Formula, Symmetry, System, measured, Method, Result
Ni7PtSn8, #164, -, -, DFT-PBEsol, theoretical band gap 0.00 eV
Ni3Cu5, #99, -, -, vdW-DF-cx, theoretical band gap 0.00 eV
Sn4HfS4Se6, #156, -, -, DFT-r2SCAN, harmonic average of the effective mass of holes over crystal directions 0.577 m0
FeIr2Zn, R-3m, spins parallel, -, HSE12s, theoretical band gap 0.00 eV
KRbNaHoF6, F-43m, -, -, DFT-PBEsol, unit cell dimension a 8.795 angstrom; density ρ 4.163 g cm⁻³; avg. NN distance r_NN 2.352 angstrom
TiNbInC, #164, -, -, DFT-r2SCAN, K_0 154 GPa
FeB-type MnB, Pnma, -0.75% uniaxial strain along [010], "MnB (Pnma): net moment = 0.92 μB/atom (at 10 K, by vibrating-sample magnetometry, on a single crystal)", optPBE-vdW, magnetic moment 0.87 Bohr magnetons per atom
CsMg2Cd2As3, #47, -, -, rSCAN, theoretical direct band gap 1.035 eV